DFT results

simple cubic Ge / PBEsol / V/N: 19.0 Å3/atom [measured: Ge (Fd-3m): volume 22.63 Å³/atom (diffraction)]
Bi2VCr [P-3m1] / PET-OMat-S (machine-learned potential) (remark: without LO-TO splitting) / highest-frequency Γ mode without LO–TO splitting: 215 cm^-1
Sn2PtFe9 [Cmmm], +3.6% uniaxial deformation along [100] / PBEsol / V/N: 13.1 Å3/atom
ordered Ta0.4Nb0.6P [Amm2] / PBE / crystal density: 8.268 g cm⁻³ / average distance from each atom to its closest neighbor: 2.542 Å / a-axis lattice constant: 3.336 Å / lattice parameter b: 16.64 Å / c-axis length: 5.758 Å / average distance from the P site to its 6 nearest neighbors: 2.543 Å
Al2CuNi3 [P-6m2] / PBE / N(E) within ~0.2 eV of EF: 0.487 states/eV per atom
Zn2SnGeO6 [R3], -1.5% biaxial strain in the (10-10) plane / rigid-ion Morse (force field) / V/N: 10.0 Å3/atom
cubic AlLaO3 [Pm-3m], ε_biax = +1.6% in the (001) plane / HSE06@PBE / calculated minimum direct energy gap: 5.124 eV [measured: unstrained AlLaO3 (perovskite, R-3c): band gap 5.6 eV]
HfZrO4 [I41/a] / PBEsol / conduction-band effective mass: 0.80 m_e
MoTiZr2N4 [I-4m2] / LDA / calculated energy gap: 0.00 eV
AuK5CSe [R3m] / SevenNet-0 (machine-learned potential) / elastic constant C11: 16.81 GPa / elastic constant C12: 7.29 GPa / elastic constant C13: 1.45 GPa / elastic constant C33: 10.24 GPa / elastic constant C44: 0.00 GPa
PdPt2Fe9 [P4/mmm] / revTPSS (remark: doubtful: it includes the strain energy of another functional's geometry) / formation enthalpy: 0.00 eV per atom
SnHfPb2O6 [Pmm2] / MACE-MPA-0 (machine-learned potential) / V/N: 14.5 Å3/atom
NbTaO5 [P2/m], -0.75% uniaxial deformation along [010] / PBEsol / longest O–neighbour distance in the first coordination sphere: 1.919 Å / mean strain normal to the load axis: -0.234 %
ordered In0.5Al0.5O [R-3m] / PBEsol / N(E) within ~0.2 eV of EF: 0.110 states/eV per atom
Co7Mo3W3 [R3m], +1% uniaxial deformation along [0001] / PBEsol / calculated energy gap: 0.00 eV
ZrNbSrBaO6 [Pmmm] / optB88-vdW / calculated energy gap: 0.00 eV
AuInSeTe [P3m1], at 2 GPa / PBE / V/N: 30.2 Å3/atom
AlRuAuNi [Pmmm], at 9 gigapascals / LDA / N(E) within ~0.2 eV of EF: 0.829 states/eV per atom / ⟨vF⟩: 2.604 10⁵ m/s
zinc blende GaN [F-43m], ε = +1.5% along [111], all other strain components zero / GFN1-xTB (tight binding) (remark: without LO-TO splitting) / highest-frequency Γ mode without LO–TO splitting: 404 cm^-1 [measured: unstrained GaN (F-43m): highest zone-centre phonon 552 cm⁻¹]
NbLi2Se2 [P-4m2] / PBEsol / formation enthalpy: -0.57 eV per atom
L12 FeNi3 [Pm-3m] / MEAM (force field) / V/N: 11.2 Å3/atom [measured: volume 11.14 Å³/atom (diffraction)]
Rh2Th [P63/mmc], at 6 gigapascals / PBEsol / V/N: 17.8 Å3/atom [measured: Rh2Th (P63/mmc) at ambient pressure: volume 18.09 Å³/atom (diffraction)]
Sn2SbI [P-6m2] / PBEsol / V/N: 32.7 Å3/atom
Cd2AsI, atomically thin sheet / rSCAN / calculated minimum direct energy gap: 0.563 eV